Simulation summary

crystal & symmetry & system & method & remark & result & expt. \\
\hline
Mg$_{2}$CdZn$_{3}$O$_{6}$ (10$\bar{1}$0) surface & No. 157 & film thickness 14.9 Å & r2SCAN & - & IP 5.89 eV & - \\
AlTaO$_{4}$ & No. 12 & - & PBE & doubtful: it includes the strain energy of another functional's geometry & formation energy -2.92 eV/atom & - \\
NaCl-type CsH & - & - & HSE06@PBE & - & theoretical largest eigenvalue gap in the neighborhood of the Fermi level 3.169 eV; theoretical energy gap between occupied and unoccupied states 3.169 eV & band gap 4.4 eV (at zero pressure) \\
As$_{2}$S$_{3}$ & No. 2 & 2D sheet, 2-layer stack & LDA & - & IP 5.71 eV & - \\
BiSb5Se3Te6 & Cm & sheet, 1 layer & PBEsol+D3 & - & theoretical minimum direct band gap 0.995 eV & - \\
Ga$_{5}$P$_{2}$As$_{3}$ & No. 160 & - & PBE & - & theoretical VBM–CBM gap 0.59 eV & GaAs0.6P0.4 (alloy, F-43m): band gap 1.91 eV (300 K) \\
Ti$_{2}$GeSi$_{3}$ (010) surface & No. 13 & film thickness 8.3 Å & PBEsol & - & E$_{surf}$ 1.70 J m-2 & - \\
tetragonal FeTe & P4/nmm & - & LDA & - & density of states within about 0.2 eV of the Fermi energy 0.892 states/eV per atom; mean magnitude of the group velocity on the Fermi surface 2.579 10⁵ m/s; spin polarization near the Fermi level -4.91 %; maximum spin magnetic moment on a single atom 1.869 μ_B & ordered moment 2.3 μB (for Fe, approximate) \\
BiInTe$_{3}$ & No. 12 & 2D sheet, 2-layer stack & LDA & doubtful: the cells may differ in a second way, such as a distortion that only some of them made, so their differences needn't come from the stated change & IP 5.45 eV & - \\
FeNi$_{3}$B$_{4}$ & No. 6 & Mo dopant on a Fe site, 1 out of 4 & PBEsol & - & density of states within about 0.4 eV of the Fermi energy 0.408 states/eV per atom; spin polarization near the Fermi level -5.08 %; cell spin magnetic moment 1.562 μ_B; maximum spin magnetic moment on a single atom 0.715 μ_B & - \\
ZrVP (100) surface & No. 62 & film thickness 9.8 Å & revPBE & - & density of states within about 0.2 eV of the Fermi energy 0.688 states/eV per atom & - \\
Cd$_{3}$SeTe$_{2}$ (010) surface & No. 44 & film thickness 6.7 Å & PBEsol+D3(BJ) & - & E$_{vac}$ − E$_{CBM}$ 3.92 eV & - \\
Fe$_{3}$Ge & No. 221 & - & PBEsol & - & density of states within about 0.2 eV of the Fermi energy 0.735 states/eV per atom; mean magnitude of the group velocity on the Fermi surface 2.588 10⁵ m/s; spin polarization near the Fermi level -64.30 %; maximum spin magnetic moment on a single atom 2.155 μ_B & ordered moment 2.2 μB (for Fe, by magnetisation measurements) \\
Zn$_{2}$La & No. 227 & - & WC & - & density of states within about 0.4 eV of the Fermi energy 0.536 states/eV per atom & - \\
Zr5C2N3 & R-3m & neutral C-on-N antisite (site 2 of 2), 40-atom cell, from the pure elements & PET-OMat-S (machine-learned potential) & - & defect formation enthalpy ΔH$_{f}$ 1.61 eV & - \\
CdHgZnTe$_{3}$ (010) surface & No. 44 & film thickness 6.7 Å & PBEsol & - & theoretical VBM–CBM gap 1.22 eV & - \\
Ti$_{2}$Sn$_{2}$S$_{7}$Se & No. 156 & neutral Ti-on-Sn antisite (site 1 of 2), 36 atoms per supercell & LDA & - & theoretical energy gap between occupied and unoccupied states 0.000 eV & - \\
Na6MgO4 & P63mc & neutral O vacancy (6-fold site), 44-atom cell & PBE & - & largest atomic shift in the host crystal 0.184 Å & - \\
lautite (CuAsS) & - & (001) surface, film thickness 8.0 Å & r2SCAN & - & workfunction 5.02 eV & - \\
L12-ordered Fe$_{3}$Pt (111) surface & - & film thickness 8.5 Å & PBE & - & workfunction 4.92 eV & - \\
CaO (110) surface & - & film thickness 3.4 Å & MACE-MPA-0 (machine-learned potential) & - & E$_{surf}$ 1.18 J m-2 & CaO (Fm-3m): mean surface energy 1.31 J/m² (296 K, total surface energy, heat of solution) \\
Hg2SeTe & R3m & Al substituting for Hg (next to 1 Se and 3 Te), 1 in 14 & PBEsol & - & unit cell dimension a 4.467 Å; c-axis lattice parameter 21.89 Å; mean distance between the dopant and its 4 nearest neighbours 2.587 Å; relative change in mean atomic volume -0.765 % & - \\
pyrochlore Ca$_{2}$Ta$_{2}$O$_{7}$ & - & - & PBEsol & - & unit cell dimension a 10.42 Å; crystal density 6.499 g/cc; average nearest-neighbor distance 2.051 Å; mean separation ⟨d⟩ between calcium and its 2 closest neighbors 2.257 Å & a = 10.42 Å (pyrochlore) \\
GaInAsBi & R3m & - & PBE & - & formation energy -0.11 eV/atom & - \\